Simulation summary

CdSnSb2 [P3m1] / r2SCAN+rVV10 / formation energy from the elements 0.01 eV atom⁻¹
Co5Ga8 [P4/mmm] / r2SCAN (remark: not an altermagnet, but too close in energy to one to be ranked) / maximum spin polarization of the current over all directions 0.00 % / maximum altermagnetic spin splitting 0.00 eV / average AM spin splitting 0.000 eV
MnRhIr(201) surface [P4/mmm] / r2SCAN / γ_surf 2.73 J m-2
Sr2AuCdSnBi [P3m1] / r2SCAN+rVV10 / shear modulus of elasticity 29 GPa / elastic modulus 71 GPa
BiScIrO6 [P21/c] / r2SCAN+rVV10 / D_calc 7.95 g cm⁻³ / energy above the convex hull of competing phases 34 meV per atom / atomisation energy per atom 5.29 eV atom⁻¹
MnAl12 [Im-3], (100) surface / r2SCAN / γ_surf 1.21 J m-2
SrCrTiO6 [I4/mmm] / r2SCAN / calculated band gap 0.00 eV
spinel Mn ferrite / r2SCAN+U+rVV10 / cell volume per atom 11.0 A^3/atom; vs experiment: volume = 10.96 Å³/atom (diffraction)
Al2S3 (aluminium sulphide) [Cc] / derived from r2SCAN and from the RPA on formation and cohesion (on r2SCAN's orbitals) / RPA formation energy minus that of the density functional -0.10 eV atom⁻¹
Mn2Sn2O5 [P63/mmc] / r2SCAN+U+rVV10 / formation energy from the elements -1.58 eV atom⁻¹
CrHfTiO7 [P-3] / r2SCAN+rVV10 / D_calc 5.09 g cm⁻³ / energy above the convex hull of competing phases 122 meV per atom / atomisation energy per atom 6.26 eV atom⁻¹
Fe9Sn [P-1] / r2SCAN / largest site-resolved magnetic moment 2.82 μB / saturation magnetisation μ_0M_s 2.18 T / modulus of the electron spin polarization P(E_F) 45 % / E(lowest non-FM order) − E(FM) 83 meV per magnetic atom
Cu2IrWRe2S8 [I-42m], (001) surface / r2SCAN (remark: may be polar) / γ_surf 0.86 J m-2
NaMnO2 (sodium manganese(III) oxide) [I41/amd] / r2SCAN+U / formation energy from the elements -2.02 eV atom⁻¹
Ag3F8 [P21/c] / r2SCAN+rVV10 (remark: the magnetic order is undecided) / total magnetic moment per atom 0.09 μB/atom
BaTcO3 [Pm-3m], transition: Néel / HSE06 fit to orders / mean-field Néel temperature T_N from HSE06 energy mapping 1304 K / paramagnetic Curie temperature θ_p by energy-mapping analysis with HSE06 -1711 K / magnon bandwidth from HSE06 energy mapping 222 meV / magnon velocity from HSE06 energy mapping 72.3 km s⁻¹
ZrCr2 [I41/amd] / r2SCAN / D_calc 6.47 g cm⁻³ / atomisation energy per atom 4.10 eV atom⁻¹ / total DOS at the Fermi energy 0.758 per eV per atom; vs experiment: ZrCr2 (phase not stated): density = 6.8 g/cm³
Ag3Ga2P3 [Cmc21] / r2SCAN+rVV10 / total magnetic moment per atom 0.00 μB/atom
LaNi6Cr7O18 [R-3] / HSE06 / cell volume per atom 9.9 A^3/atom
NdNi2SbO6 [Pnma] / r2SCAN+U+rVV10 (remark: 4f moments left out) / largest site-resolved magnetic moment 1.67 μB / saturation magnetisation μ_0M_s 0.00 T / E(lowest non-FM order) − E(FM) -8 meV per magnetic atom
La2SiN2S2 [P-1] / r2SCAN+rVV10 / formation energy from the elements -1.88 eV atom⁻¹
LiZr8CoPd8Pb8 [P-42m] / r2SCAN / total magnetic moment per atom 0.00 μB/atom
MnGe (manganese monogermanide) [P4/mmm] / r2SCAN / D_calc 6.92 g cm⁻³ / energy above the convex hull of competing phases 126 meV per atom / atomisation energy per atom 3.58 eV atom⁻¹ / total DOS at the Fermi energy 0.55 per eV per atom
Ge2Bi5 [Pmna] / r2SCAN+rVV10 / total magnetic moment per atom 0.00 μB/atom